Calculated properties

| Crystal | Space group | Functional | Result | measured |
|---|---|---|---|---|
| Na$_3$Si$_{17}$ | Fd$\bar{3}$m | MS2 | unit-cell parameter a 14.670 Å | a = 14.717 Å (single crystal, X-ray diffraction from) |
| CaCu5-type LaNi$_5$ | - | r²SCAN+rVV10 | cohesive energy E$_{coh}$ 5.03 eV/atom | - |